First-principles data

We ran DFT (PBE) on Ag<sub>6</sub>SbBi (P-6m2, hexagonal) (remark: doubtful) and found that its electronic DOS in a window of about ±0.2 eV centered on the Fermi energy is 0.224 states/eV per atom.
When CuAu-I ordered InGaAs2 (P-4m2) is calculated with DFT-LDA (remark: doubtful: the run may have ended in a false, metastable or unconverged electronic or spin state), the isotropic shear modulus μ (Hill approximation) is 31.85 GPa, the Young's modulus E in the Hill approximation is 82.60 GPa, the single-crystal elastic constant C11 is 110.8 GPa, the single-crystal elastic constant C12 is 39.29 GPa, the ν<sub>VRH</sub> is 0.296 and the empirically estimated Vickers hardness is 4.810 GPa.
When tetragonal SrBaHf2O6 (strontium barium hafnium oxide) (P4/mmm) (-0.5% uniaxial strain along [110]) is calculated with DFT-LDA, the mean transverse normal strain is 0.137 %.
We ran DFT (PBE) on PtNi (R-3m, rhombohedral) (in the unit cell of PtCu) and found that its magnetization M is 0.52 Bohr magnetons per atom. As measured, unstrained PtNi (disordered, Fm-3m) has a saturation moment per atom of 0.25 μB (disordered, vibrating sample magnetometer).
When TiNiSi<sub>4</sub> (R-3m, rhombohedral) (uniaxial [11-20] strain of -1%) is calculated with MACE-MPA-0 (machine-learned potential), the cell volume per atom is 14.7 Å3/atom.
When Fe2PtPd (Pmm2) is calculated with DFT (PBEsol), the electronic DOS in a window of about ±0.4 eV centered on the Fermi energy is 0.833 states/eV per atom, the spin polarization around the Fermi energy is -45.61 % and the largest atomic spin magnetic moment is 2.976 μ_B.
We ran DFT (PBE) on Al2AsP (P-4m2) (-1.5% uniaxial strain along [110], other dimensions held) and found that its energy relative to the unstrained structure is 1.869 meV atom⁻¹ and its uniaxial stress (tension positive) is -1.744 GPa.
When a free-standing 2D crystal of tungsten diselenide (in-plane ε<sub>xx</sub> = ε<sub>yy</sub> = -0.5%) is calculated with r2SCAN+rVV10, the directionally averaged hole effective mass (harmonic mean) is 0.425 mₑ, the energy relative to the unstrained structure is 0.837 meV atom⁻¹ and the mean in-plane 2D stress (positive = tensile) is -0.808 N/m.
We ran SevenNet-0 (machine-learned potential) on tungsten trisulfide (Pm-3m, cubic) (under biaxial strain of +3% in the (001) plane) and found that its energy relative to the unstrained structure is 29.29 meV atom⁻¹ and its mean biaxial stress (tension positive) is 5.479 GPa.
We ran AM05 on MoP (P-6m2) and found that its calculated VBM–CBM gap is 0.00 eV. As measured, MoP (P-6m2) has a band gap of 0 eV (a metal, no gap).
We ran DFT-LDA on ZrGeSi<sub>2</sub>S<sub>8</sub> (I-4, tetragonal) (remark: doubtful: it includes the strain energy of another functional's geometry) and found that its enthalpy of formation is -0.85 eV atom⁻¹.
We ran DFT (PBEsol) on SnGe2 (P-3m1) and found that its lattice constant a is 4.220 Å, its c-axis length is 10.36 Å, its crystal density is 5.488 g/cm^3 and its mean NN distance is 2.509 Å.
We ran DFT (PBE) on a free-standing 2D crystal of As<sub>4</sub>Se<sub>4</sub>BrClI<sub>2</sub> (uniaxially strained by +2.25% along a shortest lattice vector) (remark: doubtful: the k-points may have missed a band edge, or a crossing of bands) and found that its electron affinity (EA) is 4.14 eV.
We ran DFT (PBE) on molybdenum ditelluride (Pa-3, cubic) and found that its calculated VBM–CBM gap is 0.00 eV. Experiment gives MoTe2 (2H, P63/mmc) a band gap of 1.0 eV.
We ran GFN1-xTB (tight binding) on Al<sub>3</sub>InP<sub>4</sub> (P-43m, cubic) (uniaxial [001] strain of +1%) (remark: without LO-TO splitting) and found that its top zone-centre optical mode is 359 1/cm.
We ran DFT (PBEsol) on SnSi<sub>5</sub>C<sub>3</sub>Ge<sub>3</sub> (P3m1, trigonal) (remark: doubtful) and found that its electronic DOS in a window of about ±0.4 eV centered on the Fermi energy is 0.277 states/eV per atom.
When BaZr<sub>3</sub>O<sub>6</sub> (P4/mmm, tetragonal) is calculated with MACE-MPA-0 (machine-learned potential) (remark: without LO-TO splitting), the top zone-centre optical mode is 734 1/cm.
We ran DFT (PBE) on Sn<sub>3</sub>GeSi<sub>2</sub>N<sub>8</sub> (Pm, monoclinic) (under biaxial strain of +1% in the (100) plane) and found that its electron band mass is 0.22 mₑ.
We ran r2SCAN+rVV10 on Al2NBr (P-6m2) (on the lattice of Ga2NBr) and found that its electronic DOS in a window of about ±0.2 eV centered on the Fermi energy is 0.079 states/eV per atom.
When BaMnZn2 (P4/mmm) (spins alternating (001) planes) is calculated with DFT (PBE), the electronic DOS in a window of about ±0.4 eV centered on the Fermi energy is 0.664 states/eV per atom, the largest atomic spin magnetic moment is 3.547 μ_B and the total energy relative to the ferromagnetically initialized calculation is -6.99 meV per Mn atom.
We ran DFT-LDA on GeSc<sub>2</sub>Te<sub>4</sub> (I-4m2, tetragonal) and found that its enthalpy of formation is -0.82 eV atom⁻¹.
When I-gold(I) bromide (under biaxial strain of -1.5% in the (001) plane) is calculated with PBE+D3(BJ) (remark: doubtful), the electron band mass is 0.18 mₑ.
We ran DFT (PBE) on InGaAlSb<sub>3</sub> (Imm2, orthorhombic) (under biaxial strain of -2% in the (100) plane) (remark: doubtful: the gap is so narrow that the bands may be crossed or inverted) and found that its calculated smallest direct gap is 0.043 eV.
We ran DFT (PBEsol) on a free-standing 2D crystal of Ge<sub>2</sub>SSe (in-plane ε<sub>xx</sub> = ε<sub>yy</sub> = +1%) (remark: without LO-TO splitting) and found that its top zone-centre optical mode is 315 1/cm.